Computed values

formula & symmetry & system & theory & remark & result & experiment \\
\hline
tetragonal AuCaSi$_{3}$ & No. 107 & - & PET-MAD-S 1.6 (machine-learned potential) & - & C$_{44}$ 42.88 GPa; ν$_{H}$ 0.346; polycrystalline longitudinal elastic wave velocity v$_{l}$ 4.764 km s⁻¹; shear sound speed (polycrystalline) 2.312 km s⁻¹; Debye characteristic temperature from elastic data 292.7 K & - \\
orthorhombic MoP$_{2}$ & No. 36 & -0.5% axial strain in the [100] direction & PBEsol & - & electronic DOS in a window of about ±0.2 eV centered on the Fermi energy 0.163 states/eV per atom; energy difference ΔE with respect to the unstrained lattice 0.310 meV/atom; stress along the uniaxial loading direction (positive for tension) -1.422 GPa & - \\
orthorhombic CdMgSSe & No. 25 & biaxially strained by +0.8% in the (010) plane & HSE06 & - & computed minimum direct band gap 2.651 eV & - \\
tetragonal Hf$_{4}$PdPt & No. 123 & - & PBEsol & - & bulk resistivity × MFP, basal plane 11.65 10⁻¹⁶ Ω m²; product of resistivity and electron mean free path along the c direction 14.57 10⁻¹⁶ Ω m²; ν$_{H}$ 0.310; polycrystalline longitudinal elastic wave velocity v$_{l}$ 4.067 km s⁻¹; shear sound speed (polycrystalline) 2.135 km s⁻¹; Debye characteristic temperature from elastic data 267.2 K & - \\
hexagonal AgBa$_{2}$LiP$_{2}$ & No. 187 & - & r²SCAN & - & heat of formation -1.00 eV per atom & - \\
triclinic BrCa$_{2}$Cl$_{5}$Li$_{2}$ & No. 1 & - & PBEsol & - & heat of formation -2.18 eV per atom & - \\
cubic InNY$_{3}$ & No. 221 & - & AM05 & without LO-TO splitting & top zone-centre optical mode 414 cm^-1 & - \\
rhombohedral HfO$_{3}$Pb & No. 161 & - & HSE06 & - & computed band gap 4.02 eV & HfO3Pb (perovskite, Pbam): band gap = 3.4 eV (optical measurement) \\
half-Heusler ScPdSb & F-43m & - & mBEEF & - & heat of formation -1.22 eV per atom & - \\
monoclinic MgO$_{5}$SiTi & No. 9 & - & HSE06 & - & computed minimum direct band gap 4.758 eV & - \\
hexagonal AgAuNa$_{6}$O$_{2}$ & No. 187 & - & PBEsol & - & heat of formation -0.56 eV per atom & - \\
hexagonal close-packed Ni & - & [1-100], [11-20] shear strain component = +3% & PBEsol & - & electronic DOS in a window of about ±0.2 eV centered on the Fermi energy 1.981 states/eV per atom; ⟨v$_{F}$⟩ 1.995 10⁵ m/s; spin polarization P close to the Fermi level -82.86 %; maximum local spin moment 0.674 μB; energy difference ΔE with respect to the unstrained lattice 3.163 meV/atom; shear stress 3.148 GPa & unstrained Ni (fcc, Fm-3m): ordered moment = 0.6 μB (for Ni, 0 K, neutron diffraction) \\
rhombohedral Se$_{2}$Zr & No. 166 & - & rVV10 & - & lowest optical phonon frequency at Γ (imaginary shown as negative) 90.62 cm^-1 & - \\
ilmenite-type LiNbO$_{3}$ & No. 148 & biaxially strained by +0.5% in the (0001) plane & r²SCAN & without LO-TO splitting & top zone-centre optical mode 785 cm^-1 & unstrained LiNbO3 (R-3): highest zone-centre phonon = 738 cm⁻¹ (powder, Raman scattering) \\
hexagonal InPd$_{5}$ & No. 189 & - & MACE-MPA-0 (machine-learned potential) & - & atomic volume 16.2 Å3/atom & - \\
Hg2Mg2Se3Te & P-4m2 & +1.6% biaxial strain in the (100) plane, other dimensions held & HSE06 & - & computed minimum direct band gap 0.863 eV; energy difference ΔE with respect to the unstrained lattice 4.735 meV/atom; avg. in-plane stress (+ = tension) 1.571 GPa & - \\